crystal	space group	system	method	remark	volume [Å³ per atom]	experiment
monoclinic Zn4SnSeTe4	Cm, No. 8	-	DFT-LDA	doubtful	24.7	-
orthorhombic ordered InP0.5As0.5	Pmm2, No. 25	+1.5% biaxial strain in the (001) plane	GFN1-xTB (tight binding)	-	27.5	-
Ru7B3	P63mc	-2% biaxial strain in the (10-10) plane	PET-MAD-S 1.6 (machine-learned potential)	-	11.1	unstrained Ru7B3 (P63mc): volume = 11.37 Å³/atom (diffraction)
tetragonal Sn2Ni2Ho	P4/nmm, No. 129	-	DFT (PBE)	-	19.3	-